Computed values

Measurements on Sr4Fe4O11 (Cmmm) find a volume of 12.17 Å³/atom (diffraction). Within r2SCAN meta-GGA, Sr4Fe4O11 (I4/mmm) is found to have a volume of 12.1 Å³/atom.
When CdSeO3 (Pnma) is measured, the volume is 13.43 Å³/atom (298 K, diffraction). Within r2SCAN meta-GGA, CdSeO3 (Pnma) is found to have a volume of 13.6 Å³/atom.
NiOsO4 (Cmcm) was studied in r2SCAN meta-GGA, where its volume equals 12.4 Å³/atom.
Ta9B3As5Te2 (P3m1) was studied in r²SCAN+rVV10, where its volume equals 16.9 Å³/atom.